First-principles data

Crystal	Symmetry	Case	Theory	Remark	Result	measured
β-tridymite SiO2	P63/mmc	+1.2% uniaxial strain along [11-20]	r²SCAN	-	lattice constant c 8.521 Å; density 1.960 g/cm³; mean distance to the nearest neighbour 1.604 Å; shortest distance from O to its first shell of neighbours 1.603 Å; longest distance from O to its first shell of neighbours 1.607 Å; mean transverse strain -0.398 %	unstrained SiO2 (high tridymite, P63/mmc): density = 2.2 g/cm³ (high-temperature form); unstrained SiO2 (α-tridymite (hexagonal), P63/mmc): a = 5, c = 8.26 Å (high-temperature hexagonal form)
MgZnTe2	R-3m	-	r²SCAN	doubtful	lattice constant c 20.34 Å	-
Ba6In5N	No. 167	-1.2% biaxial strain parallel to (11-20)	PBE	-	lattice constant c 44.14 Å; density 5.374 g/cm³; mean distance to the nearest neighbour 2.905 Å; shortest distance from N to its first shell of neighbours 2.765 Å; longest distance from N to its first shell of neighbours 2.795 Å; strain normal to the (11-20) plane 1.129 %	unstrained Ba6In5N (R-3c): a = 8.234, c = 44.12 Å (293 K, diffraction)
GaAlAsSb	No. 160	-2% biaxial strain parallel to (10-10)	PBEsol	-	lattice constant c 20.09 Å; density 4.857 g/cm³; mean distance to the nearest neighbour 2.489 Å; shortest distance from As to its first shell of neighbours 2.445 Å; longest distance from As to its first shell of neighbours 2.515 Å; strain normal to the (10-10) plane 1.367 %	-
BaSrTi2O6	I4mm	+1% biaxial strain in the (100) plane	PBEsol	-	lattice constant c 8.044 Å; density 5.533 g/cm³; mean distance to the nearest neighbour 2.079 Å; shortest distance from Ti to its first shell of neighbours 1.852 Å; longest distance from Ti to its first shell of neighbours 2.171 Å; strain normal to the (100) plane -0.569 %	-
Sr2TiNbO6	No. 123	+0.8% biaxial strain parallel to (100)	r²SCAN	-	lattice constant c 4.021 Å; density 5.374 g/cm³; mean distance to the nearest neighbour 2.152 Å; shortest distance from Ti to its first shell of neighbours 1.983 Å; longest distance from Ti to its first shell of neighbours 2.011 Å; strain normal to the (100) plane -0.576 %	-
Na2BaMgPNO8	No. 143	uniaxial strain ∥ [11-20]: +3.6%	PBE	-	lattice constant c 7.230 Å; density 3.634 g/cm³; mean distance to the nearest neighbour 1.732 Å; shortest distance from N to its first shell of neighbours 1.320 Å; longest distance from N to its first shell of neighbours 1.450 Å; mean transverse strain -1.031 %	-
Nb4TiN5	No. 139	+1% biaxial strain parallel to (100)	r²SCAN	-	lattice constant c 22.38 Å; density 7.644 g/cm³; mean distance to the nearest neighbour 2.156 Å; shortest distance from N to its first shell of neighbours 2.062 Å; longest distance from N to its first shell of neighbours 2.307 Å; strain normal to the (100) plane -0.797 %	-
B6P	R-3m	+2% biaxial strain in the (10-10) plane	PBEsol	-	lattice constant c 12.03 Å; density 2.538 g/cm³; mean distance to the nearest neighbour 1.779 Å; shortest distance from P to its first shell of neighbours 1.910 Å; longest distance from P to its first shell of neighbours 1.934 Å; strain normal to the (10-10) plane -0.685 %	unstrained B6P (R-3m): density = 2.6 g/cm³ (crystal or theoretical maximum density); unstrained B6P (rhombohedral, R-3m): a = 5.984, c = 11.85 Å
CdSnO2	P4mm	-	rev-vdW-DF2	doubtful	lattice constant c 4.410 Å	-
Zr3Mo3C2N4	No. 156	-	r²SCAN	doubtful	lattice constant c 17.13 Å; mean distance from the Zr site to its 6 nearest neighbours 2.300 Å	-
SrMgS2	No. 166	uniaxial strain ∥ [11-20]: -1%	PBE	-	lattice constant c 19.60 Å; density 3.260 g/cm³; mean distance to the nearest neighbour 2.752 Å; shortest distance from Mg to its first shell of neighbours 2.686 Å; longest distance from Mg to its first shell of neighbours 2.720 Å; mean transverse strain 0.282 %	-
YSc4N5	No. 87	+2% biaxial strain parallel to (110)	PBEsol	-	lattice constant c 4.658 Å; density 4.623 g/cm³; mean distance to the nearest neighbour 2.220 Å; shortest distance from Sc to its first shell of neighbours 2.182 Å; longest distance from Sc to its first shell of neighbours 2.338 Å; strain normal to the (110) plane -0.931 %	-
RuAl2	No. 139	uniaxial strain ∥ [100]: -1%	PBE	-	lattice constant c 8.493 Å; density 6.154 g/cm³; mean distance to the nearest neighbour 2.599 Å; shortest distance from Ru to its first shell of neighbours 2.599 Å; longest distance from Ru to its first shell of neighbours 3.159 Å; mean transverse strain 0.284 %	unstrained RuAl2 (Fddd): density = 6.206 g/cm³ (X-ray)
MgCdSSe	P3m1	+2.4% biaxial strain in the (10-10) plane	PBE	-	lattice constant c 7.033 Å; density 3.812 g/cm³; mean distance to the nearest neighbour 2.569 Å; shortest distance from Cd to its first shell of neighbours 2.599 Å; longest distance from Cd to its first shell of neighbours 2.661 Å; strain normal to the (10-10) plane -2.362 %	-
SnMoS3Se	No. 156	-	PBE+D3(BJ)	doubtful	lattice constant c 12.24 Å	-
Ga3P2As	No. 115	uniaxial strain ∥ [100]: +0.75%	PBEsol	-	lattice constant c 16.46 Å; density 4.562 g/cm³; mean distance to the nearest neighbour 2.382 Å; shortest distance from Ga to its first shell of neighbours 2.366 Å; longest distance from Ga to its first shell of neighbours 2.433 Å; mean transverse strain -0.169 %	-
YCuTe2	No. 156	-1.2% biaxial strain parallel to (10-10)	PBEsol	-	lattice constant c 6.700 Å; density 6.343 g/cm³; mean distance to the nearest neighbour 2.663 Å; shortest distance from Cu to its first shell of neighbours 2.543 Å; longest distance from Cu to its first shell of neighbours 2.574 Å; strain normal to the (10-10) plane 1.032 %	-
PbO	No. 31	-	rev-vdW-DF2	doubtful	lattice constant c 3.570 Å; longest distance from O to its first shell of neighbours 2.413 Å	-
ordered Sn0.25Ge0.75	No. 160	-1% biaxial strain parallel to (11-20)	PBEsol	-	lattice constant c 20.29 Å; density 5.498 g/cm³; mean distance to the nearest neighbour 2.495 Å; shortest distance from Sn to its first shell of neighbours 2.580 Å; longest distance from Sn to its first shell of neighbours 2.627 Å; strain normal to the (11-20) plane 0.641 %	-
LaNiBN	No. 129	+3% biaxial strain parallel to (100)	PBE	-	lattice constant c 7.722 Å; density 6.854 g/cm³; mean distance to the nearest neighbour 1.914 Å; shortest distance from La to its first shell of neighbours 2.606 Å; longest distance from La to its first shell of neighbours 3.168 Å; strain normal to the (100) plane -3.154 %	unstrained LaNiBN (tetragonal, P4/nmm): c = 7.59 Å
AuGaNBr	R3m	-	r²SCAN	doubtful: two programs disagree under PBEsol	lattice constant c 23.23 Å	-
ZnPbO2	No. 99	uniaxial strain ∥ [100]: +2%	rev-vdW-DF2	-	lattice constant c 4.068 Å; density 7.730 g/cm³; mean distance to the nearest neighbour 2.113 Å; shortest distance from O to its first shell of neighbours 2.007 Å; longest distance from O to its first shell of neighbours 2.064 Å; mean transverse strain -1.005 %	-
Ti3V2Si3	No. 193	-3% biaxial strain parallel to (10-10)	PBEsol	-	lattice constant c 4.744 Å; density 5.092 g/cm³; mean distance to the nearest neighbour 2.475 Å; shortest distance from V to its first shell of neighbours 2.372 Å; longest distance from V to its first shell of neighbours 2.523 Å; strain normal to the (10-10) plane 2.018 %	-
CaCN2	No. 166	uniaxial strain ∥ [11-20]: -2.4%	PBE	-	lattice constant c 14.94 Å; density 2.267 g/cm³; mean distance to the nearest neighbour 1.543 Å; shortest distance from C to its first shell of neighbours 1.236 Å; longest distance from C to its first shell of neighbours 1.236 Å; mean transverse strain 0.555 %	unstrained CaCN2 (F5_1 type, R-3m): a = 3.68, c = 14.88 Å; unstrained CaCN2 (R-3m): density = 2.29 g/cm³ (given as specific gravity)
Ru7Rh2Pt5	No. 156	+1.6% biaxial strain parallel to (10-10)	PBEsol	-	lattice constant c 31.23 Å; density 15.69 g/cm³; mean distance to the nearest neighbour 2.632 Å; shortest distance from Pt to its first shell of neighbours 2.700 Å; longest distance from Pt to its first shell of neighbours 2.921 Å; strain normal to the (10-10) plane -1.207 %	-
ordered GaTe0.5Se0.5	No. 166	+2% biaxial strain parallel to (11-20)	PBEsol	-	lattice constant c 19.92 Å; density 6.322 g/cm³; mean distance to the nearest neighbour 2.786 Å; shortest distance from Te to its first shell of neighbours 2.882 Å; longest distance from Te to its first shell of neighbours 2.916 Å; strain normal to the (11-20) plane -1.569 %	-
Cs6NiCdO2	No. 187	-0.5% biaxial strain parallel to (10-10)	PBE	-	lattice constant c 7.257 Å; density 3.751 g/cm³; mean distance to the nearest neighbour 3.117 Å; shortest distance from Cs to its first shell of neighbours 2.839 Å; longest distance from Cs to its first shell of neighbours 2.867 Å; strain normal to the (10-10) plane 0.356 %	-
CdZnSeTe	No. 160	+2.4% biaxial strain parallel to (10-10)	LDA	-	lattice constant c 21.55 Å; density 5.769 g/cm³; mean distance to the nearest neighbour 2.562 Å; shortest distance from Zn to its first shell of neighbours 2.505 Å; longest distance from Zn to its first shell of neighbours 2.622 Å; strain normal to the (10-10) plane -2.363 %	-
NiAs-type MoN	P63/mmc	+1.5% uniaxial strain along [11-20]	PBEsol	-	lattice constant c 5.621 Å; density 9.247 g/cm³; mean distance to the nearest neighbour 2.161 Å; shortest distance from N to its first shell of neighbours 2.161 Å; longest distance from N to its first shell of neighbours 2.164 Å; mean transverse strain -0.367 %	unstrained MoN (hexagonal): density = 9.18 g/cm³ (theoretical (full) density)
HfNbTi2O8	P422	-1.6% biaxial strain in the (100) plane	PBEsol	-	lattice constant c 4.761 Å	-
GaScO3	No. 148	uniaxial strain ∥ [11-20]: +1.5%	PBEsol	-	lattice constant c 13.78 Å; density 5.053 g/cm³; mean distance to the nearest neighbour 1.970 Å; shortest distance from Ga to its first shell of neighbours 1.946 Å; longest distance from Ga to its first shell of neighbours 2.114 Å; mean transverse strain -0.511 %	-